Calculated properties

According to r²SCAN, lithium hexafluoroantimonate in R-3, #148 has a V/N of 12.7 Å3/atom.
According to r²SCAN+rVV10, Br₂FeRbS in Pbcm, #57 has a V/N of 30.2 Å3/atom.
According to r²SCAN, lithium hexafluoroniobate in R-3, #148 has a V/N of 13.3 Å3/atom.
Experiment gives LiBO2 (P21/c) a volume of 9.26 Å³/atom (diffraction). According to r²SCAN, lithium metaborate in R3, #146 has a V/N of 11.1 Å3/atom.
At the r²SCAN level, AgBMn₂S₄ in Pmn2₁, #31 shows a V/N of 18.8 Å3/atom.
In the lab, LiInSi2O6 (C2/c) shows a volume of 11.19 Å³/atom (diffraction). According to r²SCAN, LiInSi2O6 in C2/c has a V/N of 11.3 Å3/atom.
At the r²SCAN+rVV10 level, Sc2OCl in R-3m shows a V/N of 14.7 Å3/atom.
According to GGA-PBE, Cs2PtP2 in Cmcm has a V/N of 33.2 Å3/atom.
According to r²SCAN+rVV10, PtSi2O6 in P42/mnm has a V/N of 8.7 Å3/atom.
According to r²SCAN+U, MnNbO₆Sb in Cmmm, #65 has a V/N of 11.8 Å3/atom.
According to r²SCAN+U, GeMn₃O₁₂Pr₄ in P-1, #2 has a V/N of 12.2 Å3/atom.
When MgRuSn4 (I4/mcm) is measured, the volume is 21.21 Å³/atom (diffraction). At the GGA-PBE level, MgRuSn₄ in I4/mcm, #140 shows a V/N of 22.2 Å3/atom.
According to r²SCAN+rVV10, CrN₂Y in R-3m, #166 has a V/N of 11.4 Å3/atom.
According to r²SCAN+rVV10, barium chloroiodide in Pnma, #62 has a V/N of 34.3 Å3/atom.
Experiment gives BaIn2Ir (Cmcm) a volume of 25.71 Å³/atom (diffraction). At the r²SCAN level, BaIn₂Ir in Cmcm, #63 (no spin) shows a V/N of 26.3 Å3/atom.
At the r²SCANh level, LuBiO3 in R-3 shows a V/N of 17.3 Å3/atom.
According to r²SCAN+rVV10, F₃SnTl in R-3, #148 has a V/N of 19.6 Å3/atom.
At the r²SCAN level, CaCdF₈U in I-4m2, #119 shows a V/N of 14.9 Å3/atom.
In experiments on CuKTe (P63/mmc), the volume is 28.57 Å³/atom (diffraction). According to GGA-PBE, CuKTe in I4/mmm, #139 has a V/N of 42.4 Å3/atom.
When LiCoO2 (R-3m) is measured, the volume is 8.04 Å³/atom (298 K, diffraction). According to r²SCAN+U, LCO in Cccm, #66 has a V/N of 8.1 Å3/atom.
According to GGA-PBE, RbZnSb in P63/mmc has a V/N of 34.8 Å3/atom.
At the HSE06 level, CuNNa₂ in Pnma, #62 shows a V/N of 15.2 Å3/atom.
According to GGA-PBE, copper(I) perrhenate in I-4, #82 has a V/N of 26.1 Å3/atom.
According to r²SCAN, Co₂CrGe₂Mn₃ in P-4m2, #115 has a V/N of 12.2 Å3/atom.